{"formula": "Pd2ZrSi3", "sg": "I4/mmm", "case": "on the lattice of ZrNi2Si3", "xc": "PBEsol", "density of states within about 0.4 eV of the Fermi energy [states/eV per atom]": 0.307}
{"formula": "HgIn4Te3", "sg": "Fmmm", "xc": "r2SCAN", "density of states within about 0.4 eV of the Fermi energy [states/eV per atom]": 0.515}
{"formula": "Al5AgIrY", "sg": "C2/m", "case": "+1% uniaxial strain along [010]", "xc": "PBEsol", "density of states within about 0.4 eV of the Fermi energy [states/eV per atom]": 0.345, "strain energy [meV atom⁻¹]": 0.728, "applied uniaxial stress (σ > 0 for tension) [GPa]": 1.156}
{"formula": "GaCaP2O8", "sg": "C2/m", "xc": "r2SCAN", "density of states within about 0.4 eV of the Fermi energy [states/eV per atom]": 0.556}
{"formula": "TlFe2Te3", "sg": "Cmcm", "case": "spins parallel", "xc": "PBEsol", "density of states within about 0.4 eV of the Fermi energy [states/eV per atom]": 0.774, "spin polarization near E_F [%]": -7.84, "maximum atom-resolved spin moment [μB]": 1.728}
{"formula": "Cu3Pt6WMo2", "sg": "Cmmm", "case": "-1% biaxial strain in the (001) plane", "xc": "r2SCAN", "density of states within about 0.4 eV of the Fermi energy [states/eV per atom]": 0.531, "strain energy [meV atom⁻¹]": 3.156, "average in-plane normal stress (+ tensile, − compressive) [GPa]": -3.605}
{"formula": "Pt5Y", "sg": "Cm", "case": "on the lattice of PuPt5", "xc": "rVV10", "density of states within about 0.4 eV of the Fermi energy [states/eV per atom]": 0.841}
{"formula": "AlPd6Sb", "sg": "Cmmm", "xc": "r2SCAN", "density of states within about 0.4 eV of the Fermi energy [states/eV per atom]": 0.435, "ΔE vs. P4/mmm order [meV atom⁻¹]": 8.045}
{"formula": "Al2Ti", "sg": "I4_1/amd", "case": "-0.75% biaxial strain in the (001) plane", "xc": "rMS-RPBEl", "density of states within about 0.4 eV of the Fermi energy [states/eV per atom]": 0.434}
{"formula": "BaGe6", "sg": "Cmcm", "xc": "PBEsol", "density of states within about 0.4 eV of the Fermi energy [states/eV per atom]": 0.295}
{"formula": "U2RuGa8", "sg": "P4/mmm", "case": "+0.8% uniaxial strain along [001]", "xc": "mBEEF", "remark": "not the ground state", "density of states within about 0.4 eV of the Fermi energy [states/eV per atom]": 0.823, "spin polarization near E_F [%]": 37.30}
{"formula": "ferberite (WFeO4)", "sg": "P2/c", "case": "+2.25% biaxial strain in the (001) plane", "experimental value": "unstrained WFeO4 (P2/c): ordered moment 4.75 μB (for Fe, 30 K, neutron powder diffraction)", "xc": "r2SCAN+SOC", "density of states within about 0.4 eV of the Fermi energy [states/eV per atom]": 0.388, "maximum atom-resolved spin moment [μB]": 3.701, "maximum on-site orbital magnetic moment (absolute value) [μB]": 0.073}